Simulation summary

| Compound | Symmetry | Case | Theory | Remark | Result | measured |
|---|---|---|---|---|---|---|
| Cu$_{3}$AgIn | Cm | at 10 GPa | DFT-LDA | - | density of electronic states g(E) within roughly 0.2 eV on either side of the Fermi level 0.261 states/eV per atom | - |
| MgBePb$_{2}$As$_{4}$ | I-4 | - | rSCAN | doubtful: it includes the strain energy of another functional's geometry | formation energy from the elements -0.18 eV atom⁻¹ | - |
| AuAsS2 | Pm | on the lattice of AuPS2 | r²SCAN+D3(BJ) | - | min. optical phonon freq. at Γ (imag. as negative) 74.11 cm⁻¹ | - |
| coesite (SiO$_{2}$) | - | -1% biaxial strain in the (010) plane | B3LYP | - | calculated E$_{g}$ 8.15 eV | unstrained SiO2 (quartz, P3121): band gap = 9.0 eV (approximate) |
| GaAlAsN | P3m1 | - | HSE06 hybrid DFT | - | density of electronic states g(E) within roughly 0.2 eV on either side of the Fermi level 0.083 states/eV per atom | - |
| ordered Mg$_{0.5}$Cd$_{0.5}$S$_{0.5}$Se$_{0.5}$ | P6$_{3}$mc | - | HISS | - | calculated E$_{g}$ 2.78 eV | - |
| Zr$_{4}$CN$_{3}$ | Amm2 | on the lattice of Nb4CN3 | r2SCAN meta-GGA | - | electron-phonon coupling constant λ 0.838; conduction-electron mean free path at 300 K 2.744 nm | - |
| ordered Ga$_{0.5}$Al$_{0.5}$N | R3m | at 4 GPa | r2SCAN meta-GGA | - | calculated min. direct gap 3.335 eV | - |
| CaZn$_{4}$ | I4/mmm | on the lattice of CaAl4 | DFT (PBEsol) | - | density of electronic states g(E) within roughly 0.2 eV on either side of the Fermi level 0.532 states/eV per atom; free-carrier plasma energy averaged over all directions 6.800 eV; Drude ħω_p (ab-plane component) 6.979 eV; c-axis Drude plasma frequency 6.429 eV; product of resistivity and electron mean free path, averaged over directions 9.387 10⁻¹⁶ Ω m²; in-plane ρλ product 8.619 10⁻¹⁶ Ω m² | - |
| ordered Mg$_{0.4}$Cd$_{0.6}$S$_{0.8}$Se$_{0.2}$ | Imm2 | +1.5% biaxial strain in the (001) plane | r²SCAN-L | - | volume per atom 25.1 A^3/atom | - |
| ordered Sb$_{2}$Se$_{2}$Te$_{0.5}$S$_{0.5}$ | P2/m | - | r²SCAN+rVV10 | doubtful: the gap is so narrow that the bands may be inverted | hole eff. mass (directional harmonic avg.) 0.182 m₀ | - |
| Zr$_{2}$Ru$_{3}$IrSi$_{3}$ | Amm2 | - | r2SCAN meta-GGA | - | formation energy from the elements -0.86 eV atom⁻¹ | - |
| YInO3 | Pnma | -1.5% biaxial strain in the (001) plane | r2SCAN meta-GGA | without LO-TO splitting | highest Γ-point phonon frequency 642 cm⁻¹ | unstrained YInO3 (P63cm): highest zone-centre phonon = 611 cm⁻¹ (powder, 295 K, Raman) |
| ordered Mg$_{0.5}$Hg$_{0.5}$Te | Pmn2$_{1}$ | - | r²SCAN-L | - | electron effective mass 0.09 m₀ | - |
| Mg3Hg2O5 | I4/mmm | - | PET-OMAD-S (machine-learned potential) | doubtful: the cell is unstable against strain in DFT | elastic stiffness coefficient c$_{11}$ 235.0 GPa; elastic stiffness coefficient c$_{12}$ 89.17 GPa; elastic stiffness coefficient c$_{13}$ 62.49 GPa; elastic stiffness coefficient c$_{33}$ 122.7 GPa; elastic stiffness coefficient c$_{44}$ -100.2 GPa | - |
| BiNbO$_{4}$ | Cmc2$_{1}$ | +2% biaxial strain in the (001) plane, other dimensions held | r2SCAN meta-GGA | - | mean nearest-neighbour distance 2.018 Å; largest Bi–ligand distance in the first coordination shell 2.833 Å | - |